Crystal; Space group; Case; experimental value; Functional; Result
B2 AlRu; Pm-3m; -; shear modulus = 106 GPa (polycrystal, experimental column of Table 8), Young's modulus = 271 GPa (polycrystal, experimental column of Table 8); PET-MAD-S 1.6 (machine-learned potential); "polycrystalline shear modulus in the Voigt-Reuss-Hill approximation 107.9 GPa; Hill-averaged Young's modulus 274.4 GPa; C11 316.9 GPa; C12 141.8 GPa; C44 124.0 GPa"
Al2AsSb; Cm; ordered, space group Cm, 61% unlike pairs; -; PET-OMAD-S (machine-learned potential); "polycrystalline shear modulus in the Voigt-Reuss-Hill approximation 31.82 GPa; Hill-averaged Young's modulus 80.53 GPa"